NbMoB (space group Cmcm) was studied in r2SCAN, where its ratio of the second-largest to the largest principal plasma energy equals 0.97, its solar absorptivity of a planar surface equals 42 %, its visible light transmittance of a film 200 nm thick equals 0.00 %, its LSPR quality factor −ε′/ε″ (λ = 555 nm) equals 0.00, its optical reflectivity at a wavelength of 555 nm equals 55 % and its difference in %R between polarizations (λ = 555 nm) equals 4 points.
Within r2SCAN, harmonic, CoGa2Al6 (space group #189) is found to have a highest r2SCAN phonon frequency of 346 1/cm, an ω_min at cell-doubling q-points (r2SCAN, negative if imaginary) of 49 1/cm, an ω_upper/ω_lower of the lowest phonon gap (r2SCAN, 1 if none) of 1 and a harmonic vibrational heat capacity per unit volume at 298 K calculated with r2SCAN of 2.407 MJ/(m³·K).
SrCu2GeS4 (space group #121) was studied in Boltzmann equation in r2SCAN+rVV10, where its average frequency-normalised phonon linewidth at room temperature (Boltzmann transport, r2SCAN) equals 8.55 %.
ordered SnSe0.5S0.5 (space group #11) (temperature: 300) was studied in r2SCAN+rVV10, where its lattice contribution to the c-axis thermal conductivity at room temperature from Boltzmann transport theory at the r2SCAN level equals 0.89 W m-1 K-1.
Hf3Ir (space group #121) was studied in G0W0@r2SCAN, where its inelastic lifetime τ of 2 eV electrons in the G0W0 approximation equals 4.8 fs, its single-shot GW inelastic MFP of excited electrons at 2 eV equals 0.7 nm, its single-shot GW inelastic MFP of excited electrons at 5 eV equals 0.2 nm, its G0W0 quasiparticle lifetime of holes 2 eV below the Fermi level equals 2.7 fs and its hole IMFP at 2 eV (G0W0) equals 0.7 nm.
Within HSE06, as a correction to r2SCAN, the (0001) CaZn2N2 surface (space group #164) is found to have a HSE06 ionization potential of 4.19 eV and a depth of the HSE06 conduction band minimum below the vacuum level of 2.30 eV.
Within phonons alone in r2SCAN, at 300 K, VRu4Ga3 (space group #166) (spin-orbit: if heavy) is found to have a r2SCAN electron-phonon resistivity at room temperature, SOC-corrected where applicable of 20.79 micro-ohm cm and a r2SCAN electron mean free path at room temperature, including any spin-orbit correction of 6.7 nm.
YMoN3 (space group #15) was studied in r2SCAN, where its cell volume per atom equals 14.9 Å³ per atom.
the (310) Sc4NbN5 surface (space group #87) was studied in r2SCAN, where its surface energy equals 1.45 J/m2.
Zn2Ga2O5 (space group #63) was studied in HSE06, where its theoretical bandgap equals 2.84 eV.
Within r2SCAN, the (112) surface of Sr2LaAgF8 (space group I4/mmm) is found to have a surface energy of 0.44 J/m2.
Within r2SCAN, NiV2Te2O10 (space group #2) is found to have a density of 5.37 g cm⁻³, a decomposition energy ΔE_d (compound minus competing phases) of -6 meV per atom and a cohesion energy of 4.90 eV atom⁻¹.
chalcopyrite MgSiAs2 was studied in HSE06, where its theoretical E_g^dir equals 1.81 eV. In the lab, it shows a band gap of 1.83 eV.
Within r2SCAN, LiCaPd (space group #62) is found to have a ratio of the second-largest to the largest principal plasma energy of 0.89, a solar absorptivity of a planar surface of 39 %, a visible light transmittance of a film 10 nm thick of 38 %, a LSPR quality factor −ε′/ε″ (λ = 633 nm) of 0.43, an optical reflectivity at a wavelength of 633 nm of 56 % and a difference in %R between polarizations (λ = 633 nm) of 4 points.
Dy2Y2Ir3 (space group #166) was studied in r2SCAN (remark: 4f moments left out), where its total magnetic moment per atom equals 0.00 Bohr magnetons per atom.
Within r2SCAN+rVV10, InTa2Se4 (space group #44) is found to have a total magnetic moment per atom of 0.00 Bohr magnetons per atom.